Simulation summary

| Formula | Space group | System | Functional | Remark | Result | observed |
|---|---|---|---|---|---|---|
| Al2O3 | R3m, #160 | - | rMS-RPBEl | - | calculated lowest direct band-gap energy E_dir 4.488 eV | Al2O3 (α (sapphire), R-3c): band gap 8.8 eV |
| 4H-ZnS | P63mc, #186 | uniaxial strain ∥ [11-20]: -2% | r²SCAN+rVV10 | - | calculated lowest direct band-gap energy E_dir 2.641 eV | unstrained ZnS (4H, P63mc): band gap 3.85 eV |
| K3In2Cl5 | I4/mmm, #139 | - | DFT-HSE06 | - | calculated lowest direct band-gap energy E_dir 2.646 eV | - |
| RbHgScF6 | P312, #149 | uniaxial strain ∥ [11-20]: +2.4% | DFT-HSE06 | - | calculated lowest direct band-gap energy E_dir 5.391 eV | - |
| BiInO3 | Cm, #8 | - | DFT-HSE06 | - | calculated lowest direct band-gap energy E_dir 4.636 eV | - |
| Cd2Mg2SeTe3 | P3m1 | +1.5% shear strain between [1-100] and [11-20] | DFT-HSE06 | - | calculated lowest direct band-gap energy E_dir 1.990 eV | - |
| RbCa2TaO5 | Immm, #71 | - | DFT-HSE06 | - | calculated lowest direct band-gap energy E_dir 4.827 eV | - |
| PbCd3Se3Te | Pmm2 | - | optPBE-vdW | - | calculated lowest direct band-gap energy E_dir 1.530 eV | - |
| SnGeSeTe | R3m, #160 | P = 1.5 GPa | r²SCAN+SOC | - | calculated lowest direct band-gap energy E_dir 0.406 eV | - |
| LiIrS2 | P-3m1, #164 | - | DFT-HSE06 | - | calculated lowest direct band-gap energy E_dir 2.384 eV | - |
| Mg2ZnO3 | Immm | +1.6% uniaxial strain along [001] | r²SCANh | - | calculated lowest direct band-gap energy E_dir 5.095 eV | - |
| SrAl2TiO6 | R-3, #148 | using the BaAl2TiO6 cell parameters | mTASK | - | calculated lowest direct band-gap energy E_dir 4.559 eV | - |
| MgHgTe2 | Pmn21, #31 | P = 4 GPa | DFT-HSE06 | doubtful: two programs disagree under PBEsol | calculated lowest direct band-gap energy E_dir 1.633 eV | - |
| Hf2N2O | C2/m, #12 | - | r²SCAN+D3(BJ) | - | calculated lowest direct band-gap energy E_dir 2.381 eV | - |
| Y2SSe2 | C2/m, #12 | - | DD-RSH-CAM | - | calculated lowest direct band-gap energy E_dir 3.034 eV | - |
| chalcopyrite CuGaTe2 | I-42d | +1.5% uniaxial strain along [110] | DD-PBE0 | - | calculated lowest direct band-gap energy E_dir 0.815 eV | unstrained CuGaTe2 (I-42d): band gap 1.2 eV |
| CaIn2O4 | Fd-3m | - | DFT-HSE06 | - | calculated lowest direct band-gap energy E_dir 3.563 eV | CaIn2O4 (orthorhombic, Pnma): band gap 3.88 eV (powder, diffuse reflectance) |
| Mo2SSeTe2 | R3m | -1.2% biaxial strain in the (0001) plane | DFT-HSE06 | - | calculated lowest direct band-gap energy E_dir 1.451 eV | - |
| Cs2SrHgCl6 | Fm-3m, #225 | - | DD-RSH-CAM | - | calculated lowest direct band-gap energy E_dir 6.185 eV | - |
| PdMgF6 | R-3, #148 | - | evGW0@r²SCAN | - | calculated lowest direct band-gap energy E_dir 6.290 eV | - |
| Sr4SbPBr2 | I-4m2 | at 1 GPa | optB88-vdW | - | calculated lowest direct band-gap energy E_dir 1.465 eV | - |
| Ag2Pb2Se3 | C2/m, #12 | - | DFT-r2SCAN | - | calculated lowest direct band-gap energy E_dir 0.855 eV | - |
| BaAlGaPo4 | I222 | - | HISS | - | calculated lowest direct band-gap energy E_dir 1.727 eV | - |
| CaMg2Bi2 | P-3m1, #164 | -1.5% (0001) biaxial strain | PBEsol+D3 | - | calculated lowest direct band-gap energy E_dir 0.670 eV | - |
| HfTi2O6 | P-31m | - | DFT-r2SCAN | - | calculated lowest direct band-gap energy E_dir 3.330 eV | - |
| Ca4SeTe3 | Cmmm, #65 | - | CAM-B3LYP | - | calculated lowest direct band-gap energy E_dir 5.086 eV; isotropic shear modulus μ (Hill approximation) 28.54 GPa; polycrystalline Young's modulus (Hill) 69.84 GPa; Poisson's ratio νH in the Hill approximation 0.224; polycrystalline longitudinal elastic wave velocity vl 4.403 km s⁻¹; aggregate shear-wave velocity VS 2.627 km s⁻¹ | - |
| Cd4Zn3S6Se | R3m, #160 | - | DFT-r2SCAN | - | calculated lowest direct band-gap energy E_dir 1.202 eV | - |
| CaSrSi | F-43m, #216 | - | TASK | - | calculated lowest direct band-gap energy E_dir 1.113 eV | - |
| AgAlCl3Br | P1 | - | DFT-HSE06 | - | calculated lowest direct band-gap energy E_dir 5.117 eV | - |
| rhombohedral Sb2Te3 | R-3m, #166 | [11-20], [0001] shear strain component = +3.6% | HSE06+D3(BJ) | - | calculated lowest direct band-gap energy E_dir 0.153 eV; E(ε) − E(0) 5.138 meV/atom; shear stress 1.353 GPa | - |
| post-perovskite MgGeO3 | Cmcm | - | DFT-HSE06 | - | calculated lowest direct band-gap energy E_dir 4.734 eV | MgGeO3 (Pbca): optical gap 5.68 eV (polycrystal, 295 K, diffuse reflectance) |
| Au2GeSSe2 | Cmc21, #36 | - | DFT-HSE06 | doubtful: it relaxed to a cell whose proportions differ from the given one's by over 8% | calculated lowest direct band-gap energy E_dir 2.075 eV | - |